Simulation summary

Formula & Space group & experimental value & Method & Remark & Average volume per atom [Å3/atom] \\
\hline
monoclinic ordered Sr$_{1.5}$Ca$_{1.5}$Sn$_{5}$ & C2, No. 5 & - & HISS & - & 30.3 \\
Hf6VZn5 & Cmmm & - & GGA-PBEsol & - & 17.4 \\
orthorhombic W$_{2}$IrRh$_{5}$ & Amm2, No. 38 & - & MS-B86bl & - & 14.0 \\
PdF4 & I41md & PdF4 (Fdd2): volume 12.57 Å³/atom (diffraction) & r²SCAN & - & 12.5 \\
monoclinic ScMoO$_{4}$F & C2/m, No. 12 & - & PET-OMAD-S (machine-learned potential) & - & 17.0 \\
tetragonal Ti$_{4}$NbGa$_{3}$ & I4/mcm, No. 140 & - & SevenNet-l3i5 (machine-learned potential) & - & 16.7 \\
cubic Ti$_{4}$Fe$_{4}$Co$_{3}$IrIn$_{4}$ & P-43m, No. 215 & - & GGA-PBEsol & - & 13.6 \\
SnTe5 & Cmcm & - & rev-vdW-DF2 & - & 33.9 \\
monoclinic Ag$_{4}$Cu & C2/c, No. 15 & - & GGA-PBEsol & - & 15.7 \\
orthorhombic La$_{2}$YLuO$_{4}$Te$_{2}$ & Amm2, No. 38 & - & TM & doubtful: the cell isn't fully relaxed & 20.0 \\
Pb4Sn2S2TeSe3 & Amm2 & - & r²SCAN & - & 29.6 \\
TiVAs & P4/nmm & - & r²SCAN & - & 14.8 \\
monoclinic NbMo$_{3}$WAl & Cm, No. 8 & - & GGA-PBEsol & - & 15.7 \\
Ta2TiVFe2 & C2/m & - & r²SCAN & - & 14.1 \\
triclinic ordered BTe$_{0.75}$Se$_{0.25}$S & P1, No. 1 & - & LDA & - & 23.0 \\
monoclinic CaTa$_{2}$O$_{6}$ & C2/m, No. 12 & CaTa2O6 (Pnma): volume 12.41 Å³/atom (diffraction) & r2SCAN+D3(BJ)-ATM & - & 13.6 \\